When NaLi2Ba3SbBi2 [Cm] is calculated with vdW-DF, the harmonic mean of the directional hole effective masses is 0.190 m₀. When rutile SnO2 [P42/mnm] is calculated with r2SCAN+rVV10 (remark: doubtful: it includes the strain energy of another functional's geometry), the E − E(P1) is -589.3 meV per atom. When SrMn2N3 [Cmcm] is calculated with DFT-r2SCAN, the a is 7.458 Å, the lattice constant b is 9.499 Å, the unit-cell edge length c is 4.678 Å, the D_calc is 4.801 g cm⁻³, the average nearest-neighbour interatomic distance is 1.977 Å and the shortest bond length from Mn to its first coordination sphere is 1.759 Å. We ran DFT-HSE06 on 8H-carborundum (ε_biax = -1.6% in the (112̄0) plane) and found that its V/N is 10.0 Å³ per atom. As measured, unstrained SiC (8-layer polytype, P63mc) has a volume of 10.34 Å³/atom (diffraction). We ran DFT-PBEsol on ordered ScSe₀.₂S₀.₈ [Immm, no. 71] (remark: without LO-TO splitting) and found that its highest phonon wavenumber at q = 0 (without LO–TO splitting) is 332 cm^-1. When NiCo₂ [C2/m, no. 12] is calculated with EAM (force field), the K0 is 179 GPa. When FeMgO₂ [P4/mmm, no. 123] is calculated with DFT-r2SCAN, the D_calc is 4.875 g cm⁻³, the average nearest-neighbour interatomic distance is 2.111 Å, the a is 2.986 Å, the unit-cell edge length c is 4.284 Å and the ⟨d⟩ from the Fe site to its 4 NNs is 2.111 Å. When Pu4SeS3 [Pm-3m] (+2.4% biaxial strain in the (001) plane) is calculated with DFT-PBEsol, the mean density of states in a window of roughly ±0.2 eV centred on EF is 3.318 states/eV per atom, the spin polarisation in the vicinity of the Fermi level is 90.73 %, the largest local spin magnetic moment μ_spin is 4.955 Bohr magnetons and the mean in-plane stress σ∥ (positive = tensile) is 4.810 GPa. We ran r2SCAN+rVV10 on SnBiAs2 [R3m] (remark: doubtful: the cell is unstable against strain in DFT) and found that its second-order elastic constant C11 is 80.17 GPa, its second-order elastic constant C12 is 40.77 GPa, its second-order elastic constant C13 is 15.55 GPa, its second-order elastic constant C33 is 44.13 GPa and its second-order elastic constant C44 is -20.03 GPa. When V₂WCN₂ [I4/mmm, no. 139] is calculated with DFT-HSE06, the mean density of states in a window of roughly ±0.4 eV centred on EF is 0.603 states/eV per atom. When PbBe2ZnSe4 [Pm] is calculated with DFT-r2SCAN, the V/N is 22.5 Å³ per atom. When CoSc₂Mg₂ [I4/mmm, no. 139] is calculated with PET-OMat-S (machine-learned potential), the V/N is 20.2 Å³ per atom.